## bismuth oxide (Bi2O3) (P-3m1, #164)
revPBE results
theoretical smallest direct gap: 1.634 eV
experiment: Bi2O3 (β, tetragonal, P-421c): band gap 2.58 eV

## K3Sb2Cl9 (P321, #150), (0001) in-plane biaxial strain of +3%, no out-of-plane cell relaxation
HSE06@PBE results
theoretical smallest direct gap: 3.577 eV

## tantalum pentoxide (Ta2O5) (Cmmm, #65), -2.4% strain along [001], no Poisson relaxation
HSE06@PBE results
theoretical smallest direct gap: 4.659 eV
experiment: unstrained Ta2O5 (Amm2): band gap 4.0 eV (powder, diffuse reflectance)

## LiAlSn2O6 (R3, #146), (0001) in-plane biaxial strain of +2.4%, no out-of-plane cell relaxation
PBE results
theoretical smallest direct gap: 2.377 eV

## potassium hexafluoroplatinate(IV) (K2PtF6) (P-3m1, #164)
r2SCAN results
theoretical smallest direct gap: 3.105 eV

## Ga2SeS, sheet, -2% biaxial strain in its plane
HSE03 results
theoretical smallest direct gap: 3.289 eV

## Hf3TiO8 (P-4m2, #115)
HSE06 results
theoretical smallest direct gap: 3.899 eV

## t-hafnium oxide, biaxial ε_∥ = +1.6%, (001) plane
GW (G0W0@PBE) results
theoretical smallest direct gap: 6.148 eV
experiment: unstrained HfO2 (phase not stated): smallest direct gap 5.9 eV

## potassium bromide (KBr) (Fm-3m, #225), using the KCl cell parameters
r2SCAN results
theoretical smallest direct gap: 5.471 eV
experiment: unstrained KBr (rock salt, Fm-3m): band gap 7.4 eV (mostly low-temperature values)

## W3MoS2Se6 (Pm, #6), +1.5% [010] uniaxial strain
HSE06@PBE results
theoretical smallest direct gap: 1.623 eV

## Al4Sb3Bi (P-4m2), on the lattice of Ga4Sb3Bi
PBE0 results
theoretical smallest direct gap: 2.157 eV

## InGaTe2 (P-6m2, #187)
r2SCANh results
theoretical smallest direct gap: 1.161 eV